Computed values

At the LDA level, Sn2SiGeO8 (space group Immm) shows a directional harmonic mean hole mass ⟨1/mh*⟩⁻¹ of 1.423 m_e, a Hill shear modulus of 124.4 GPa, an E_VRH of 316.5 GPa and a maximum zone-centre phonon frequency ω_max of the modelled cell of 819.6 1/cm.
At the GGA-PBE level, EuMnO2 (space group R-3m) (remark: not the ground state) shows an E_form of -1.96 eV per atom.
At the rSCAN level, the Al5P2As3 (11-20) surface (space group R3m) (8.0 Å thick) shows an IP of 5.84 eV.
According to WC, Hf3Nb3Al2C4 (space group P-3m1) has an average DOS within approximately ±0.4 eV of the Fermi level of 0.317 states/eV per atom.
According to GGA-PBE, a substitutional Ge impurity at the Pb site in Li6PtPb2 (space group P-62m) (substitution level 1/6) (remark: doubtful) has an average DOS within approximately ±0.4 eV of the Fermi level of 0.258 states/eV per atom.
According to PET-OMat-S (machine-learned potential), the ScHfCo2 (110) surface (space group Fm-3m) (4.4 Å thick) has a surface energy per unit area of 1.52 J m⁻².
Experimentally, NiSi2 (Fm-3m) has a volume of 13.17 Å³/atom (diffraction). At the GGA-PBE level, nickel disilicide (space group Fm-3m) shows a volume per atom of 13.4 Å³ per atom.
According to PW91, the (110) surface of TiRu2Cu (space group P4/mmm) (6.5 Å film) has a calculated band gap of 0.00 eV.
According to r²SCAN, the BaRu2P2 (101) surface (space group I4/mmm) (11.4 Å thick) has a work function Φ of 4.24 eV.
According to GGA-PBE, a neutral Si vacancy (next to 2 Mo, 4 Si and 2 Ti) in Ti3MoSi8 (space group Imm2) (36-atom cell) has an average DOS within approximately ±0.4 eV of the Fermi level of 0.359 states/eV per atom.
At the GGA-PBE level, a substitutional Nb impurity at the Ti site (site 3 of 3) in Ti3Cr3Al2C4 (space group P3m1) (with 11.1% niobium) shows an average DOS within approximately ±0.4 eV of the Fermi level of 0.629 states/eV per atom, a spin polarization around the Fermi energy of 27.67 %, a total spin moment per cell of 9.565 μB and a largest on-site spin moment of 1.501 μB.
According to PBE+D3, a substitutional Hg impurity at the Ga site in In3GaSe3S (space group P3m1) (at a (0001) biaxial strain of -1.6% (ordered structure's axes), site fraction 1/4) (remark: doubtful) has a total spin moment per cell of 0.002 μB and a largest on-site spin moment of 0.000 μB.
At the SevenNet-l3i5+D3(BJ) (machine-learned potential) level, Ga5AlP5As (space group P1) shows a volume per atom of 20.9 Å³ per atom.
At the r²SCAN level, a substitutional Ca impurity at the Sr site in cubic strontium titanate (space group Pm-3m) (substitution level 1/8) (remark: doubtful: the cell's symmetry or starting geometry may have kept it from a lower structure) shows an average distance from the impurity site to the 12 nearest atoms of 2.742 Å.
As measured, bulk InGaZnO4 (R-3m) has a band gap of 3.5 eV (single crystal). According to GGA-PBE, the IGZO (11-20) surface (space group R3m) (8.3 Å thick) has a calculated band gap of 1.41 eV.
At the HSE level, a substitutional Sb impurity at the Se site in In2SeS (space group P-6m2) (with 25% antimony) shows a calculated energy gap between occupied and unoccupied states of 0.000 eV.